Calculated properties

## PbHg<sub>2</sub>ZnTe<sub>4</sub> [R3m]
DFT-r2SCAN results
V/N: 36.4 A^3/atom

## calcium tungsten oxide [I4<sub>1</sub>/a], -2% uniaxial strain along [001]
DFT-HSE06 results
V/N: 13.0 A^3/atom
experiment: unstrained CaWO4 (I41/a): volume 13.03 Å³/atom (diffraction)

## TiCu<sub>5</sub> [Cmmm]
EAM (force field) results
remark: doubtful: it relaxed to a cell whose proportions differ from the given one's by over 8%
V/N: 13.1 A^3/atom

## MgCdSi2P4 [I-4]
PET-OMat-S (machine-learned potential) results
V/N: 21.4 A^3/atom

## TiAg<sub>3</sub> [P6<sub>3</sub>/mmc]
EAM (force field) results
V/N: 17.4 A^3/atom

## MgCd2SSe2 [Cmc21]
PET-OMat-S+D3(BJ) (machine-learned potential) results
V/N: 26.4 A^3/atom

## In2Ga2PSb3 [P3m1]
DFT-HSE06 results
V/N: 29.7 A^3/atom

## Cr<sub>2</sub>Pt [Fd-3m]
PET-OMat-S (machine-learned potential) results
V/N: 12.8 A^3/atom

## Ge5C [P-6m2]
DFT-r2SCAN results
V/N: 19.1 A^3/atom

## Y<sub>2</sub>Sc<sub>2</sub>CSb<sub>2</sub> [I4/mmm]
PET-OMAD-S (machine-learned potential) results
V/N: 21.9 A^3/atom

## BaPt<sub>2</sub>P<sub>4</sub> [Immm]
DFT-HSE06 results
V/N: 19.7 A^3/atom

## Ba2CaSbBr2Cl [P4/mmm]
DFT-PBEsol results
V/N: 38.6 A^3/atom

## In<sub>5</sub>B<sub>2</sub>AsSb<sub>6</sub> [R3m]
DFT-PBEsol results
V/N: 28.7 A^3/atom

## Ga<sub>2</sub>B<sub>2</sub>N<sub>3</sub>Sb [R3m]
MACE-MPA-0 (machine-learned potential) results
V/N: 11.5 A^3/atom

## Na<sub>2</sub>CdSnCl<sub>6</sub> [R3]
vdW-DF2 results
V/N: 27.7 A^3/atom

## HP1-silicon disulfide [P2<sub>1</sub>/c], at 8 GPa
DFT (LDA) results
V/N: 17.5 A^3/atom
experiment: SiS2 (I-42d) at ambient pressure: volume 21.34 Å³/atom (diffraction)

## Ca<sub>4</sub>Bi<sub>6</sub>O<sub>13</sub> [Amm2]
DFT-PBEsol results
V/N: 16.0 A^3/atom

## InBPSb [R3m]
SG4 results
V/N: 20.4 A^3/atom

## Ca<sub>2</sub>BeN<sub>2</sub> [I4/mmm]
PET-MAD-S 1.6 (machine-learned potential) results
V/N: 14.5 A^3/atom

## AuYTe2 [R3m]
DFT (LDA) results
V/N: 31.0 A^3/atom

## TaWTiC<sub>3</sub> [R3]
DFT-r2SCAN results
V/N: 10.9 A^3/atom

## L12 Fe<sub>3</sub>Ge, -2% uniaxial strain along [111]
DFT-PBEsol results
V/N: 11.4 A^3/atom
experiment: unstrained Fe3Ge (P63/mmc): volume 12.21 Å³/atom (diffraction)

## CdZn<sub>2</sub>TeSe<sub>2</sub> [Cm]
DFT-PBEsol results
V/N: 26.0 A^3/atom

## AgSn [Cmcm]
PET-MAD-S 1.6 (machine-learned potential) results
remark: doubtful: it relaxed to a cell whose proportions differ from the given one's by over 8%
V/N: 21.8 A^3/atom

## Sc3ZrSn2 [P-4m2]
DFT (LDA) results
V/N: 22.1 A^3/atom

## LiTlZrF<sub>6</sub> [P312]
PET-OMat-S (machine-learned potential) results
V/N: 17.9 A^3/atom

## ordered NbTaSi<sub>0.25</sub>Ge<sub>0.75</sub> [Amm2]
DFT-HSE06 results
V/N: 17.0 A^3/atom

## ZnSnO3 [Amm2]
rigid-ion Morse (force field) results
V/N: 16.6 A^3/atom

## Nb<sub>6</sub>Cr [C2/m], +0.5% uniaxial strain along [100]
GFN1-xTB (tight binding) results
V/N: 17.5 A^3/atom

## ScMo<sub>5</sub> [P4/mmm]
DFT-PBEsol results
V/N: 16.0 A^3/atom

## RhCu<sub>5</sub> [P4/mmm]
DFT-r2SCAN results
V/N: 11.9 A^3/atom

## ordered Mg<sub>0.5</sub>Zn<sub>0.5</sub>S<sub>0.5</sub>Se<sub>0.5</sub> [Pmm2], -1% biaxial strain in the (001) plane
DFT-r2SCAN results
V/N: 22.5 A^3/atom